formula; space group; case; functional; remark; result; measured
ZnAl; R-3m; (0001)-plane biaxial strain: +2%; DFT (LDA); -; "density of states within about 0.2 eV of the Fermi level 0.295 states/eV per atom; mean Fermi velocity 14.40 10⁵ m/s"; -
ordered In0.5Sc0.5N; P3m1; -; MS2; -; electron effective mass 0.20 m_e; -
AlB2-type ZrB2; P6/mmm; -3.6% biaxial strain in the (0001) plane; PET-MAD-S 1.6 (machine-learned potential); -; lowest optical phonon at the zone centre (negative if imaginary) 445.6 cm⁻¹; -
YGaAl2N4; Cm; -; DFT-PBEsol; -; lowest optical phonon at the zone centre (negative if imaginary) 121.7 cm⁻¹; -
antifluorite Mg2Sn; -; at 2 GPa; DFT (LDA); without LO-TO splitting; highest zone-center phonon 234 cm-1; Mg2Sn (antifluorite, Fm-3m) at ambient pressure: highest zone-centre phonon 221 cm⁻¹ (ceramic, 300 K, Raman spectroscopy)
γ-InSe; R3m; -0.8% uniaxial strain along [11-20]; HSE06+D3(BJ)-ATM; -; calculated band gap 1.06 eV; unstrained InSe (γ, R3m): band gap 1.25 eV (single crystal, 298 K, PL peak energy, exfoliated multilayer flake about 20 nm thick, photoluminescence)
trigonal Te; -; (0001)-plane biaxial strain: +0.8%; PBE+D3(BJ); -; strain normal to the (0001) plane -0.611 %; -
ordered GaAs0.5Sb0.5; R3m; lattice fixed to that of In2AsSb; r2SCAN+D3(BJ); doubtful; density of states within about 0.2 eV of the Fermi level 0.055 states/eV per atom; -